DFT results

crystal	symmetry	functional	result	measured
CuKTe	P6₃/mmc, No. 194	r²SCAN+rVV10, at 300 K with vibrations	r2SCAN volume at 300 K including vibrational effects 28.49 Å³ per atom	volume 28.57 Å³/atom (diffraction)
COTi₂	R3̄m, No. 166	r2SCAN meta-GGA	solar absorption efficiency of a flat surface 39 %; Q_LSP (−ε′/ε″) at 450 nm 0.00; reflectivity R(λ = 450 nm) 29 %; variation of reflectance R with polarisation at 450 nm 17 points	-